1. rock-salt magnesium monosulfide (Fm-3m, no. 225): DFT-PBE computed band gap 2.8 eV
2. MgTiSe3 (R-3): PET-OMAD-S (machine-learned potential) (remark: without LO-TO splitting) highest zone-center phonon frequency 300 cm⁻¹
3. ordered Ga0.5Al0.5P (P-4m2, no. 115), under biaxial strain of +2% in the (001) plane, other dimensions fixed: LDA+SOC mean electron effective mass 0.29 electron masses
4. hcp lutecium: DFT (r2SCAN) elastic constant C33 90.40 GPa, elastic constant C44 26.99 GPa, Drude plasma energy (mean over directions) 4.095 eV, Drude plasma energy (in the basal plane) 3.426 eV, Drude plasma energy (along c) 5.181 eV, resistivity times mean free path, ρλ (mean over directions) 10.18 10⁻¹⁶ Ω m² [experiment: C33 = 80.86 GPa (single crystal, ultrasonic), C44 = 26.79 GPa (hcp, single crystal, 300 K)]